Calculated properties

At the r2SCAN level, Zn2Cd3Te4Se (Cm) (at a pressure of 3 GPa) shows a volume of 29.3 Å³/atom.

According to PET-OMat-S (machine-learned potential), the cesium lead bromide CsPbBr3 (I4/mcm) has a volume of 42.0 Å³/atom. When CsPbBr3 (Pnma) is measured, the volume is 39.66 Å³/atom (293 K, diffraction).

At the r2SCAN+D3(BJ) level, the hafnium zirconium titanium telluride HfZr2TiTe8 (P2/m) shows a volume of 29.8 Å³/atom.

At the r2SCAN level, GaAgSO (P1) (ordered, space group P1, 60% unlike pairs) (remark: doubtful: a label or description may not fit the structure that was computed) shows a volume of 17.1 Å³/atom.